WS2 in P63/mmc; GFN1-xTB (tight binding); calculated bandgap energy 1.8 eV [experiment: band gap 1.4 eV (indirect, bulk)]
WMo3 in P4/mmm; DFT (LDA); calculated bandgap energy 0.0 eV
GaInTe2, freestanding sheet, 180°-twisted bilayer with Te in the hollow position; HSE06@PBE; calculated bandgap energy 1.3 eV
CsCl-type CsBr; B3LYP; calculated bandgap energy 6.2 eV [experiment: band gap 7.3 eV]
W2Se3Te in P3m1; PBE+D3(BJ); calculated bandgap energy 0.7 eV
ferroelectric TaLiO3; DFT-r2SCAN; calculated bandgap energy 4.2 eV [experiment: band gap 4.7 eV]
ZrHfSiGeO8 in I-4, 1/1 superlattice; HSE06@PBE; calculated bandgap energy 6.4 eV
GaInMn6C2 in Fm-3m, 1/1 superlattice; DFT-PBEsol; calculated bandgap energy 0.0 eV
Al2Ga2As3Sb in C2; DFT-r2SCAN; calculated bandgap energy 1.2 eV
CdI2, freestanding sheet, parallel-stacked bilayer, I on top of I; HSE06@PBE; calculated bandgap energy 3.2 eV
BP, freestanding sheet, 180°-twisted bilayer with B in the hollow position; DFT-HSE06; calculated bandgap energy 0.9 eV
Hf2N2IBr, freestanding sheet; HSE06@PBE; calculated bandgap energy 1.9 eV
SnGeSe2 in Cm; DFT-HSE06; calculated bandgap energy 0.4 eV
Li2TeO3 in Cc; DFT-PBE; calculated bandgap energy 2.7 eV
Ge2STe in Cm; GW (G₀W₀@PBE); calculated bandgap energy 0.5 eV
cubic PbCsF3; HSE06@PBE; calculated bandgap energy 4.0 eV